Simulation summary

CaBi2O(BO3)2 (No. 176) was studied in r2SCAN+rVV10, where its enthalpy of formation equals -2.31 eV/atom.

The (331) face of double perovskite LiBa2ReO6 was studied in r2SCAN+rVV10, where its γ_surf equals 0.95 J m-2.

Cd3Te2S (No. 156) was studied in AMSET without the carriers' screening of phonons (r2SCAN's bands fitted to HSE06's, with spin-orbit coupling), where its AMSET-calculated electron mobility μ_e at 600 K equals 138 cm²/(V s), its peak n-type thermoelectric power factor S²σ at 600 K from AMSET equals 3.6 μW/(cm K²), its n-type Seebeck coefficient S (10¹⁹ cm⁻³, 600 K, AMSET) equals -150 μV K⁻¹, its ZT at optimal n-type doping (T = 600 K, assumed κ_L) equals 0.19, its AMSET-calculated n-type mobility at 600 K along the axis with the second-highest mobility equals 134 cm²/(V s) and its electron POP scattering rate at 600 K (undoped crystal) equals 81.4 per ps.

CaMn2P2 (No. 164) was studied in r2SCAN, where its highest magnetic moment on any atom equals 3.84 μ_B, its magnetization equals 0.00 T and its magnetic energy difference ΔE = E_other − E_FM (lowest-energy other order) equals -404 meV per magnetic atom. Measurements on it find an ordered moment of 4.2 μB (single crystal, for Mn, 6 K, single-crystal neutron diffraction).

Within r2SCAN, Li4Ca3 (No. 139) is found to have a 300 K resistivity of 8-nm-wide square nanowires from r2SCAN, corrected for spin-orbit interaction where applicable of 21.0 micro-ohm cm, a Drude momentum relaxation time of electrons at 300 K in r2SCAN, with any spin-orbit coupling correction included of 24.0 fs, a phonon-limited resistivity at 77 K from the Ziman formula (r2SCAN, including any spin-orbit correction) of 1.13 micro-ohm cm, a bare plasma frequency from the r2SCAN functional, after any correction for spin-orbit effects of 5.00 eV, a temperature coefficient of the phonon-limited resistivity at 300 K (r2SCAN, with any spin-orbit correction) of 0.373 % per K and a ρ_max/ρ_min over crystal directions of 1.03.

GaAl3O6 (No. 2) was studied in r2SCAN, where its mass density equals 4.27 g/cm^3, its signed distance to the hull of all other phases (positive above) equals 12 meV per atom and its cohesive energy equals 6.06 eV/atom.

Within r2SCAN, the (061) face of UAl (No. 63) is found to have a γ_surf of 1.33 J m-2.

Sc5GeTe5 (No. 12) was studied in r2SCAN, where its minimum plasma frequency over polarization directions equals 2.39 eV, its principal plasma energy ratio ħω_p,mid/ħω_p,max equals 0.90, its solar absorptance α_s (flat surface) equals 63 %, its luminous transmittance in daylight (10 nm film) equals 35 %, its plasmonic figure of merit −ε′/ε″ at 633 nm equals 0.00 and its reflectivity R(λ = 633 nm) equals 38 %.